Simulation summary

With AM05, we obtain for TmPO4 in I41/amd an elastic constant C33 of 385 GPa, an elastic constant C44 of 81.1 GPa and an elastic constant C66 of 22.2 GPa. Measurements on TmPO4 (I41/amd) find a C44 of 67 GPa (zircon, earlier measurement) and a C66 of 16 GPa (zircon, earlier measurement).

With PET-OMATPES (a learned potential that was trained on r2SCAN), at its own relaxed structure and not DFT's, we obtain for B11 TiAg in P4/nmm a formation energy of -0.1 eV per atom. Experiment gives TiAg (P4/nmm) a formation enthalpy of -3.199 kJ/mol (powder, direct synthesis calorimetry).

With revPBE+D3, we obtain for Heusler MnRh2Ge (remark: in its own antiferromagnetic order) a magnetic moment of 0.0 μB per atom. In the lab, it shows a saturation moment per atom of 1.07 μB (L21, spontaneous magnetisation at 4.2 or 5 K).

With PBE0, we obtain for hexagonal TaPbSe2 in No. 187 a Debye temperature of 193 K. As measured, TaPbSe2 (P-6m2) has a Debye temperature of 161 K (from the low-temperature heat capacity, on a single crystal).

With r2SCANh, we obtain for tetragonal NiMn in No. 123 a volume of 13 Å³ per atom. Experiment gives it a volume of 11.89 Å³/atom (diffraction).

Calculations on NaCl-type SmS (valence configuration includes 4f) with LDA yield a magnetic moment of 2.9 μB per atom.

Calculations on FeB-type TiSi in Pnma with RPBE yield a formation energy of -0.7 eV per atom. When TiSi (Pnma) is measured, the formation enthalpy is -39.2 kcal/mol (orthorhombic).

With HSE06, we obtain for spinel In2CdO4 in No. 227 (at the r2SCAN geometry) a calculated least direct gap of 2.61 eV.

With PBE0, we obtain for monoclinic SmPO4 in No. 14 (remark: of the electrons alone, at long wavelengths) a refractive index of 1.78 and a birefringence of 0.0640.

With HSE06, we obtain for kagome metal Bi5Ti3Cs a formation energy of -0.4 eV per atom.

With HSE06, we obtain for CsGeB3O7 in Pna21 (on the r2SCAN structure) a calculated band gap of 6.7 eV. As measured, CsGeB3O7 (Pna21) has a band gap of 5.76 eV.

With vdW-DF-cx, we obtain for Cu2CoSnS4 in I-42m a spin moment of Co of 1.83 μB.

Calculations on Fe3Al2Si3O12 in Ia-3d with vdW-DF3-opt2 yield a spin moment of Fe of 3.45 μB.

Calculations on corundum (Al2O3) with MS2 yield a volume of 8 Å³ per atom. Measurements on it find a volume of 8.47 Å³/atom (diffraction).

With RPBE, we obtain for monoclinic ZrCl4 in No. 13 (remark: it relaxed far from the starting structure) a calculated band gap of 3.8 eV.

With rVV10, we obtain for TiP-type MoC a formation energy of 0.2 eV per atom. In experiments on MoC (phase not stated), the formation enthalpy is -0.04336 eV/atom (298 K).

Calculations on scheelite-type MoSrO4 in No. 88 with r²SCAN yield an electronic permittivity of 3.46.

With r2SCAN-L, we obtain for Ni2P in P-62m a formation energy of -0.4 eV per atom. As measured, Ni2P (P-62m) has a formation enthalpy of -44 kcal/mol (298 K).

With PBEsol, we obtain for CaO a TO phonon at Γ of 273 cm⁻¹. Experiment gives it a zone-centre TO phonon of 295 cm⁻¹.

With B3LYP, we obtain for γ-CuBr in No. 216 an elastic constant C33 of 45.1 GPa, an elastic constant C44 of 18.2 GPa and an elastic constant C66 of 18.2 GPa. When it is measured, the C44 is 14.7 GPa.

Calculations on tetragonal CrYO4 in No. 141 with PBE yield a volume of 13 Å³ per atom. In the lab, it shows a volume of 13.17 Å³/atom (diffraction).

With HSE06+D3, we obtain for wakefieldite (VYO4) a static dielectric constant of 11. As measured, VYO4 (I41/amd) has a static permittivity of 9.9 (polycrystal, microwave dielectric measurement).

Calculations on delafossite CuInO2 in R-3m with vdW-DF-cx yield a volume of 14 Å³ per atom. Experimentally, it has a volume of 13.60 Å³/atom (diffraction).

With revTPSS, we obtain for AlTa4C3 MAX phase an isotropic shear modulus of 159 GPa, an isotropic Young's modulus of 394 GPa, an isotropic Poisson's ratio of 0.239, an elastic constant C11 of 479 GPa, an elastic constant C12 of 139 GPa and an elastic constant C13 of 148 GPa. When AlTa4C3 (P63/mmc) is measured, the shear modulus is 132 GPa (β, 413 MAX phase), the Young's modulus is 324 GPa and the Poisson's ratio is 0.23 (β).

With r2SCAN-L, we obtain for KCl a formation energy of -2.2 eV per atom. In experiments on KCl (Fm-3m), the formation enthalpy is -435.9 kJ/mol (sylvite, 298 K).

Calculations on B32 InLi with r²SCAN yield a volume of 20 Å³ per atom. As measured, InLi (Fd-3m) has a volume of 19.53 Å³/atom (diffraction).

Calculations on orthorhombic PdS2 with HSE06 yield a calculated least direct gap of 2.40 eV.

With HSEsol, we obtain for vysotskite (PdS) in No. 84 a calculated least direct gap of 1.15 eV. When PdS (P42/m) is measured, the band gap is 1.6 eV (approximate, n-type).

Calculations on GaN with HSE06 yield a calculated least direct gap of 3.17 eV. Experiment gives it a band gap of 3.42 eV (wurtzite, 300 K).

With vdW-DF-cx, we obtain for ferroelectric NaNO2 (remark: without LO-TO splitting) a highest zone-center phonon of 1316 cm⁻¹. As measured, NaNO2 (Imm2) has a highest zone-centre phonon of 1327 cm⁻¹ (powder, Raman).

Calculations on orthorhombic VOCl in No. 59 (r2SCAN+U+rVV10 relaxed structure) with LC-ωPBE yield a calculated band gap of 8.9 eV. Measurements on VOCl (Pmmn) find a band gap of 2.0 eV.

With revPBE, we obtain for rock-salt NaBr in No. 225 a TO phonon at Γ of 105 cm⁻¹. As measured, NaBr (Fm-3m) has a zone-centre TO phonon of 134 cm⁻¹ (infrared reflectivity oscillator fit).